compound; symmetry; system; expt.; method; result
rhombohedral YOCl; -; -; -; DD-RSH-CAM with spin-orbit coupling; calculated bandgap energy 7.5 eV
HfPtSn; F-43m; -; -; DFT (PBE); calculated bandgap energy 0.9 eV
rhombohedral Cs2Zn3N2S; R-3m; -; -; DFT (r2SCAN); calculated smallest valence-to-conduction band separation at the same k-point 1.31 eV
orthorhombic W9Ir9B2; Imm2; -; -; DFT (PBE); formation enthalpy -0.3 eV atom⁻¹
Cu2GeTe3; Cc; -; Cu2GeTe3 (cubic, F-43m): density 6.11 g/cm³ (X-ray density from measured cell); r2SCAN+rVV10; "mass per unit volume 6.11 g cm⁻³; E_compound − E_competing phases 17 meV/atom; cohesive energy Ec 3.40 eV atom⁻¹"
monoclinic MgH2SO4F2; P21/c; -; -; r2SCAN+rVV10; formation enthalpy -2.0 eV atom⁻¹
rhombohedral Ca3Th3Sb2Se6; R3; -; -; hybrid DFT (HSE06); calculated bandgap energy 0.9 eV
sulvanite-type Cu3TaSe4; -; -; -; r2SCAN+rVV10; formation enthalpy -0.6 eV atom⁻¹
orthorhombic Mn3Fe2Se6; Pmm2; -; -; DFT (r2SCAN); "maximum local magnetic moment 4.22 μB; μ0M 0.00 T; E(lowest non-FM order) − E(FM) -286 meV per magnetic atom"
eta-Nb3Ni2Si; -; compare: mixture; -; DFT (LDA); "volume V calculated within the local density approximation (LDA) 13.87 A^3/atom; LDA formation energy -0.445 eV atom⁻¹"
orthorhombic IrCuB; Fdd2; -; -; DFT (r2SCAN); "G 72 GPa; Young's modulus of elasticity 193 GPa"
rhombohedral Mg2WTe2Cl4; R3m; -; -; hybrid DFT (HSE06); calculated smallest valence-to-conduction band separation at the same k-point 1.35 eV
trigonal Os2Pt2H; P-3m1; -; -; r2SCAN+rVV10; net spin moment 0.0 μB per atom
Rb2NaCuCl6; Fm-3m; -; -; r2SCAN+rVV10; μ0M 0.00 T
monoclinic ScWO4; C2/m; -; -; hybrid DFT (HSE06); calculated bandgap energy 1.9 eV
RbPbI3; Pnma; -; -; r2SCAN+rVV10; atomic volume 42 A^3/atom
monoclinic MgFeMo2O8; C2/m; -; -; hybrid DFT (HSE06); bandgap calculated with the HSE06 hybrid functional 2.95 eV
monoclinic CsBiO2; C2/c; -; -; DFT (r2SCAN); clamped-ion permittivity ε∞ computed with the r2SCAN functional 3.61
monoclinic Ba2BiScO6; C2/m; -; -; DFT (PBE); net spin moment 0.0 μB per atom
orthorhombic Sb2O3; Pnn2; -; -; DFT (PBE); net spin moment 0.0 μB per atom
tetragonal CsLiHgS2; I-4m2; -; -; hybrid DFT (HSE06); calculated smallest valence-to-conduction band separation at the same k-point 2.27 eV
monoclinic CsSrPS4; P21; -; -; DFT (PBE); "mass per unit volume 2.96 g cm⁻³; E_compound − E_competing phases -68 meV/atom"
tetragonal AuClF; I-42d; -; -; rev-vdW-DF2; formation enthalpy -0.6 eV atom⁻¹
tetragonal K2PdCl6; I4/m; -; K2PdCl6 (Fm-3m): volume 24.86 Å³/atom (diffraction); DFT (PBE); atomic volume 28 A^3/atom